DFT results

## GeSb₂Te₄, two-dimensional crystal, ε_biax = +3% in plane
HSE06 hybrid DFT results
remark: doubtful: the step to a band edge, which was taken from another method's bands, may not hold here
calculated smallest direct gap: 0.547 eV

## ordered PbSe₀.₂₅Te₀.₇₅ in R3̄m, No. 166, ε_biax = +1.2% in the (0001) plane
GFN1-xTB (tight binding) results
volume: 29.2 Å³/atom

## C₆Si₃Ta₂V in P3m1, No. 156
PET-OMAD-S (machine-learned potential) results
formation energy: 0.03 eV/atom

## Ba2RuSnO6 in P4/mmm
HSE06 hybrid DFT results
magnetic moment: 0.20 μB/atom

## orthorhombic Ag₃Sn, ε_biax = -1.5% in the (001) plane
DFT (PBE) results
lattice constant a: 4.815 Å
lattice constant b: 5.998 Å
lattice constant c: 5.346 Å
density: 9.514 g/cm³
mean distance to the nearest neighbour: 2.969 Å
shortest distance from Sn to its first shell of neighbours: 2.986 Å
experimental value: Ag3Sn (Pmmn): a = 2.99, c = 4.81 Å (on the paper's own axes); unstrained Ag3Sn (Cu3Ti type (oP8), Pmmn): density 9.93 g/cm³

## CuGaSn in I4mm, No. 107
DFT (PBEsol) results
formation energy: 0.07 eV/atom

## AlCo₈Zr₃ in R3m, No. 160, -3.6% strain applied along the [0001] axis
DFT (PBE) results
lattice constant a: 4.891 Å
lattice constant c: 22.88 Å
density: 8.117 g/cm³
mean distance to the nearest neighbour: 2.482 Å
shortest distance from Co to its first shell of neighbours: 2.348 Å
longest distance from Co to its first shell of neighbours: 2.886 Å

## alpha-CNb₂ in Pnma, No. 62, ε_biax = +2.25% in the (001) plane
revTPSS results
density of states within about 0.4 eV of the Fermi level: 0.469 states/eV per atom

## Ta2Nb4C3 in C2/m, C2/m order with 50% unlike pairs
r2SCAN meta-GGA results
formation energy: -0.66 eV/atom

## MgZnIn4O8 in F-43m
mBJ results
remark: doubtful
hole mass (harmonic mean over directions): 2.071 m_e

## S₄SnV in Cmmm, No. 65, P = 1 GPa
PET-OMat-S (machine-learned potential) results
volume: 20.8 Å³/atom

## AlAuO₂ in R3̄m, No. 166, starting from the C2/m structure
r2SCAN meta-GGA results
remark: doubtful: it includes the strain energy of another functional's geometry
energy relative to the R-3m structure: -0.02 meV/atom

## Pt2PdRuGe2Si2 in Pm
MACE-MPA-0 (machine-learned potential) results
volume: 15.5 Å³/atom

## PbS₂Zn in P3m1, No. 156
HSE06@PBE results
calculated smallest direct gap: 2.216 eV

## Ge₂NiPt in Pmn2₁, No. 31, ε_biax = +1% in the (001) plane
LDA+SOC results
density of states within about 0.2 eV of the Fermi level: 0.333 states/eV per atom

## ordered In₀.₂₅Ga₀.₇₅As in P4̄3m, No. 215, (001) biaxial strain, ε∥ = +2.4%, ε⊥ = 0
PBE+D3 results
remark: doubtful: it includes the strain energy of another functional's geometry
energy relative to the unstrained cell: -0.181 meV/atom

## bcc Nb
r2SCAN meta-GGA results
bulk modulus: 178 GPa
experimental value: bulk modulus 174.9 GPa (polycrystal, ultrasonic interferometry)

## Zn4SnSiO8 in I-4, -0.5% biaxial strain in the (110) plane
PET-OMat-S (machine-learned potential) results
remark: without LO-TO splitting
highest zone-center phonon: 831 cm-1

## RuNiAl2 in P4/mmm, -1% biaxial strain in the (110) plane
PET-MAD-S 1.6 (machine-learned potential) results
energy relative to the unstrained cell: 3.181 meV/atom
mean in-plane stress, positive in tension: -4.140 GPa

## As₄CCr₄Mo in P3m1, No. 156
revPBE results
density of states within about 0.2 eV of the Fermi level: 0.677 states/eV per atom

## AgF₄K₂ in I4/mmm, No. 139, ε_biax = -0.75% in the (110) plane
vdW-DF-C09 results
density of states within about 0.2 eV of the Fermi level: 0.401 states/eV per atom
energy relative to the unstrained cell: 0.386 meV/atom
mean in-plane stress, positive in tension: -0.413 GPa

## GeBi4Te7 in P-3m1, +1.2% uniaxial strain along [11-20]
GFN1-xTB (tight binding) results
volume: 28.9 Å³/atom

## Cd₂InO₅Y in P6₃/mmc, No. 194
PBE0 results
calculated band gap: 3.12 eV

## O₄Sr₂Zr in I4/mmm, No. 139, keeping the Sr₂VO₄ lattice
DFT (PBEsol) results
calculated smallest direct gap: 3.474 eV

## Fe₃Y in R3̄m, No. 166, +1.5% strain applied along the [0001] axis
r2SCAN meta-GGA results
lattice constant a: 5.174 Å
lattice constant c: 24.73 Å
density: 6.686 g/cm³
mean distance to the nearest neighbour: 2.614 Å
shortest distance from Y to its first shell of neighbours: 2.987 Å
longest distance from Y to its first shell of neighbours: 3.511 Å
experimental value: unstrained Fe3Y (PuNi3 type, R-3m): a = 5.133, c = 24.6 Å

## F₅LiMn in C2/c, No. 15
PBE+U results
formation energy: -2.72 eV/atom

## Fe2PtNi9 in P4/mmm, +3% biaxial strain in the (001) plane
DFT (PBE) results
density of states within about 0.4 eV of the Fermi level: 1.067 states/eV per atom
spin polarisation near the Fermi level: -53.10 %
largest spin moment on one atom: 2.845 μB

## LuO₄Ta in Cmmm, No. 65
WC results
remark: without LO-TO splitting
highest zone-center phonon: 812 cm-1

## CsTlHfF6 in P3m1
GW (G0W0 from PBE) results
calculated smallest direct gap: 8.878 eV

## CrTa₂TiW₂ in C2/m, No. 12, under uniaxial strain of +3.6% in the [100] direction, other dimensions fixed
DFT (PBEsol) results
calculated band gap: 0.00 eV

## Al5GaP6 in P31m, -1.6% biaxial strain in the (0001) plane
GFN1-xTB (tight binding) results
lowest optical phonon at the zone centre (negative if imaginary): 86.17 cm⁻¹

## ordered W₀.₅Mo₀.₅Te₂, two-dimensional crystal
DFT (PBE) results
work function: 4.49 eV